Computed values

Within r²SCAN+rVV10, CdTe (space group Pm-3n) is found to have a mean atomic volume of 43.3 Å^3/atom. Experimentally, CdTe (F-43m) has a volume of 34.01 Å³/atom (diffraction).
wurtzite-derived N3PZn2 was studied in HSE06, where its mean atomic volume equals 10.5 Å^3/atom.
Au (space group P-3) was studied in r2SCAN, where its mean atomic volume equals 17.6 Å^3/atom. When Au (Fm-3m) is measured, the volume is 16.88 Å³/atom (293 K, diffraction).
InLa6Mg (space group P4/mmm) was studied in r2SCAN, where its mean atomic volume equals 33.3 Å^3/atom.
Within r2SCAN, C2F13Hf4KN4 (space group P-421m) is found to have a mean atomic volume of 13.8 Å^3/atom.
1T-Se2Ta (space group P-3m1) was studied in vdW-DF-cx, where its mean atomic volume equals 21.2 Å^3/atom. Measurements on Se2Ta (P63/mmc) find a volume of 21.75 Å³/atom (diffraction).
W5Mo4Re3C12 (space group P-6) was studied in r2SCAN, where its mean atomic volume equals 10.2 Å^3/atom.
Within optB86b-vdW, Be2C2Ti (space group P-3m1) is found to have a mean atomic volume of 8.1 Å^3/atom.